Task: estimate the SevenNet-0 (machine-learned potential) result for SnHf2 (space group P6_3/mmc).
Answer: Hill shear modulus 17.31 GPa, modulus of elasticity (Hill average) 49.37 GPa, elastic stiffness constant C11 137.4 GPa, elastic stiffness constant C12 117.6 GPa, elastic stiffness constant C13 76.98 GPa and elastic stiffness constant C33 184.8 GPa

Q: What does r2SCAN meta-GGA give for B4NP2Sb (space group Pmm2)?
A: The theoretical density is 4.320 g/cm^3, the avg. NN distance r_NN is 1.916 angstrom, the cell parameter a is 3.188 angstrom, the b-axis lattice constant is 3.200 angstrom, the unit-cell parameter c is 9.078 angstrom and the mean first-shell distance ⟨R⟩ for the B site is 1.938 angstrom.

Task: estimate the HSE06 hybrid DFT result for PtVGe (space group P2_1/m).
Answer: computed VBM–CBM gap 0.00 eV

Q: What does EAM (force field) give for Ag3Pt2 (space group I4/mmm)?
A: The lowest q = 0 optical phonon frequency ν_opt (minus sign if imaginary) is 55.58 cm⁻¹.

Q: What does DFT (PBEsol) give for Fe3TiY2Ge4 (space group C222) (with the lattice vectors of Y2MnFe3Ge4)?
A: The mean density of states in a window of roughly ±0.2 eV centred on E_F is 0.704 states/eV per atom, the spin polarization near the Fermi level is -23.21 % and the highest spin moment of any atom is 1.665 μ_B.

Task: estimate the PBEsol+DMFT result for Ni4Ta3 (space group I4/mmm) (-1% uniaxial deformation along [100]).
Answer: highest long-lived on-site d-electron moment in the paramagnetic (PM) phase 0.044 μ_B, largest instantaneous d-shell magnetic moment 1.041 μ_B and QP mass enhancement 1.134

Q: What does r2SCAN+D3(BJ) give for C5H5Cl3GaN (space group P21/c)?
A: The bulk modulus B_0 is 10 GPa.

Q: What does HSE06 hybrid DFT give for Co4Ta3Ge2Si2 (space group Immm)?
A: The E_form is -0.33 eV/atom.

Task: estimate the HSE06 hybrid DFT result for C15 uranium dialuminide (remark: doubtful).
Answer: cell volume per atom 19.4 Å3/atom

Task: estimate the DFT-LDA result for SiGe8C7 (space group P3m1).
Answer: mean density of states in a window of roughly ±0.4 eV centred on E_F 0.217 states/eV per atom

Q: What does HSE12s give for Ni2CoTiGe2 (space group P4mm)?
A: The computed VBM–CBM gap is 0.00 eV.

Q: What does HSE06 hybrid DFT give for WMn3O6 (space group R-3) (remark: not the ground state)?
A: The computed VBM–CBM gap is 2.43 eV.

Task: estimate the r2SCAN meta-GGA result for LiGe2 (space group R-3m) (+3% uniaxial deformation along [0001]).
Answer: computed VBM–CBM gap 0.00 eV

Task: estimate the DFT-LDA result for SbNO (space group I212121) (-1.5% uniaxial strain along [001]).
Answer: CBM effective mass 0.42 m_0

Measurements on AlWO4 (C2/m) find a volume of 9.78 Å³/atom (diffraction).
Q: What does PET-MAD-S 1.6 (machine-learned potential) give for AlWO4 (space group Cmmm)?
A: The cell volume per atom is 9.9 Å3/atom.

Q: What does EV93 give for Ag2CuSbTe4 (space group I-4)?
A: The mean density of states in a window of roughly ±0.2 eV centred on E_F is 0.173 states/eV per atom.

Q: What does WC give for lutetium fluoride (LuF3) (space group Pm-3m) (+1.2% uniaxial deformation along [001])?
A: The cell volume per atom is 19.6 Å3/atom.

Task: estimate the OFR2 result for SnVSe3Te (space group Cm).
Answer: spin polarization near the Fermi level 50.10 % and highest spin moment of any atom 1.463 μ_B

Task: estimate the r2SCAN meta-GGA result for SnSc4Sb2Se (space group I-42m).
Answer: elastic stiffness constant C11 44.77 GPa, elastic stiffness constant C12 45.62 GPa, elastic stiffness constant C13 43.85 GPa, elastic stiffness constant C33 54.43 GPa and elastic stiffness constant C44 6.14 GPa

Task: estimate the DFT (PBEsol) result for Fe3Mo (space group Pmmn).
Answer: reflectance R at λ = 589 nm 66.93 %, refractive index n (λ = 589 nm) 4.415, 589 nm extinction coefficient 4.907, refractive index n (λ = 193 nm) 0.805 and 193 nm extinction coefficient 2.546

Task: estimate the LAK result for WNb2S6 (space group P-6m2) (at 1 GPa).
Answer: computed VBM–CBM gap 0.00 eV

Task: estimate the HSE06 hybrid DFT result for TiCoNiAl (space group P4/nmm) (remark: doubtful: it includes the strain energy of another functional's geometry).
Answer: energy per atom referenced to the F-43m atomic arrangement 340.6 meV/atom

Task: estimate the rev-vdW-DF2 result for V3Se4Te2 (space group P3m1) (NSP calculation).
Answer: cell volume per atom 21.9 Å3/atom

Q: What does r2SCAN meta-GGA give for AlGaIn5N7 (space group R3m) (-0.5% uniaxial deformation along [0001])?
A: The cell volume per atom is 11.5 Å3/atom.

Task: estimate the PBEsol+D3 result for Al2CS (space group I-42d).
Answer: bulk modulus B_0 120 GPa

Q: What does OFR2 give for LiH3NI (space group P21) (remark: doubtful)?
A: The directionally averaged hole effective mass (harmonic mean) is 1.168 m_0.

Q: What does HSE06+BSE give for t-lanthanum vanadate (-2% uniaxial deformation along [100]) (remark: doubtful)?
A: The E_B of the lowest-lying direct exciton is 1.030 eV, the first bright exciton energy E_X is 3.971 eV and the index of refraction at 589 nm (excitons included) is 2.120.

Q: What does PET-OMat-S (machine-learned potential) give for ZnCuIrRu (space group F-43m)?
A: The E_form is 0.16 eV/atom.

When unstrained Cr5B3 (tetragonal, I4/mcm) is measured, a = 5.473 Å.
Q: What does r2SCAN meta-GGA give for Cr5B3 (space group I4/mcm) (-0.75% biaxial strain in the (001) plane)?
A: The cell parameter a is 5.369 angstrom, the unit-cell parameter c is 9.911 angstrom, the theoretical density is 6.797 g/cm^3, the avg. NN distance r_NN is 2.068 angstrom, the minimum distance from B to its nearest neighbors is 1.794 angstrom and the maximum first-shell bond length around boron is 2.478 angstrom.

Task: estimate the MACE-MPA-0 (machine-learned potential) result for AlPd2Pt (space group Fmmm).
Answer: bulk modulus B_0 165 GPa

Task: estimate the HSE12s+SOC result for SrIrNi (space group Imma) (+1.6% uniaxial strain along [100], other dimensions held).
Answer: computed VBM–CBM gap 0.00 eV

Task: estimate the r2SCAN meta-GGA result for Ta6C (space group P-31m).
Answer: computed VBM–CBM gap 0.00 eV